Simulation summary

crystal	space group	system	lab value	theory	computed band gap [eV]
ordered Ge0.125Si0.875	Cm, No. 8	-	-	DFT-PBEsol	0.44
L12 Co3Ta	-	-	-	DFT-r2SCAN	0.00
ScRhCuAl	F-43m	-	-	LDA (VWN)	0.00
Mg2Si2PSbAs2	C2, No. 5	+3% (001) biaxial strain	-	DD-RSH-CAM	1.57
Al2BAs3	P3m1, No. 156	uniaxially strained by +1% along [0001], zero transverse strain	-	DFT-HSE06	1.20
Ta2PbBa3O9	P-3m1, No. 164	-	-	MN15	5.25
hexagonal BN	-	-2.4% (0001) biaxial strain	unstrained BN (hexagonal, P63/mmc): band gap = 5.96 eV (quasi-direct)	TASK	5.94
ordered PtS1.75Te0.25	R3m, No. 160	-	-	optB88-vdW	0.85
PtTiS3Se	P3m1, No. 156	ε_biax = +1.6% in the (0001) plane, all other strains zero	-	HSE06+D3(BJ)	0.61
Sr2AgAuO4	C2/m	+0.5% biaxial strain in the (100) plane	-	DD-RSH-CAM	2.28
InTlCaBr2Cl2	Cm, No. 8	-	-	r2SCAN+rVV10+SOC	2.80
ZnIr2Zr	P4/mmm, No. 123	-	-	vdW-DF3-opt1	0.00
Pd5Ge	C2/m, No. 12	cell parameters taken from Cu5Ge	-	BLYP	0.00
ordered ZnS0.8Te0.2	R3m, No. 160	-	-	GW (G0W0 from r2SCAN)	1.46
Ag2ZnCl4	I-42m	-	-	DFT-r2SCAN	2.82
Al2CaS4	R-3m, No. 166	shear strain of +3% between the [1-100] and [0001] directions	unstrained Al2CaS4 (Fddd): band gap = 4.63 eV (single crystal, 300 K, optical energy gap)	HSE06+D3	2.78